Simulation summary

Hf5S8 [R-3m] by r2SCAN => average volume per atom 20 Å³ per atom
Hf0.05Ti0.95O2 [Pbca], randomly substituted solid solution by r2SCAN => average volume per atom 11 Å³ per atom
AgCuZnSnS4 [I-42m], randomly substituted solid solution by r2SCAN => average volume per atom 21 Å³ per atom
Pb0.25Cd0.75Se [P6_3mc], randomly substituted solid solution by r2SCAN+rVV10 (remark: The cell didn't keep the structure that is given, since its atoms moved up to 1.0 Å from their sites, so its values are those of a distorted form) => average volume per atom 30 Å³ per atom
Ba4Se3 [R-3m] by r2SCAN+rVV10 => average volume per atom 41 Å³ per atom
ReSeS [P-1] by r2SCAN+rVV10 => average volume per atom 20 Å³ per atom
TiV15O24 [P1] by r2SCAN => average volume per atom 10 Å³ per atom
AgIn0.5Sc0.5O2 [R-3m], random alloy by r2SCAN => average volume per atom 14 Å³ per atom
SrGe0.5Mo0.5O3 [P4/mmm], randomly substituted solid solution by r2SCAN+U => average volume per atom 12 Å³ per atom
Nb0.25W0.75S2 [R3m], random alloy by r2SCAN+rVV10 => average volume per atom 18 Å³ per atom
NiW0.875Mo0.125O4 [P2/c], random alloy by r2SCAN+U => average volume per atom 11 Å³ per atom
LiSn2BrCl4 [C2/m] by r2SCAN+rVV10 => average volume per atom 24 Å³ per atom
CdSi0.25Ge0.75P2 [I-42d], randomly substituted solid solution by r2SCAN => average volume per atom 22 Å³ per atom
GdGa0.75Sc0.25O3 [Pnma], random alloy by r2SCAN => average volume per atom 12 Å³ per atom
GdO2 [C2/m] by r2SCAN => average volume per atom 13 Å³ per atom
Mg0.125Ni0.875MoO4 [P2/c], randomly substituted solid solution by r2SCAN+U => average volume per atom 11 Å³ per atom
AgSbBr4 [C2/c] by r2SCAN+rVV10 => average volume per atom 30 Å³ per atom
BaGa2Ge2O8 [P2_1/c] by r2SCAN => average volume per atom 16 Å³ per atom [experiment: volume 15.61 Å³/atom (diffraction)]
A-site-ordered perovskite YCu3Mn4O12 [Im-3] by r2SCAN => average volume per atom 9 Å³ per atom [experiment: volume 9.63 Å³/atom (diffraction)]
Sn4Te5 [P-3m1] by r2SCAN+rVV10 => average volume per atom 32 Å³ per atom
rock salt CrN by r2SCAN => average volume per atom 9 Å³ per atom [experiment: volume 8.92 Å³/atom (diffraction)]
wurtzite GaN by r2SCAN => average volume per atom 11 Å³ per atom [experiment: volume 11.52 Å³/atom (diffraction)]
MoS0.75Se1.25 [P6_3/mmc], randomly substituted solid solution by r2SCAN+rVV10 => average volume per atom 20 Å³ per atom
Al0.633V0.367Sb [F-43m], random alloy by r2SCAN+rVV10 => average volume per atom 30 Å³ per atom
Si1.889Ge1.111N4 [P6_3/m], randomly substituted solid solution by r2SCAN => average volume per atom 11 Å³ per atom
β-NaFeO2-type ZnGeN2 by r2SCAN => average volume per atom 11 Å³ per atom [experiment: volume 11.40 Å³/atom (diffraction)]
CaGa2 [P6_3/mmc] by r2SCAN => average volume per atom 21 Å³ per atom
Ba2Mn2As2O [C2/m] by r2SCAN => average volume per atom 23 Å³ per atom
Ca2Ni [C2/m] by r2SCAN+rVV10 => average volume per atom 29 Å³ per atom
Ba6Se5S [C2/m] by r2SCAN+rVV10 => average volume per atom 35 Å³ per atom
Y2.167In3.833WO12 [R-3], randomly substituted solid solution by r2SCAN => average volume per atom 13 Å³ per atom
In4.5Sc1.5WO12 [R-3], random alloy by r2SCAN => average volume per atom 12 Å³ per atom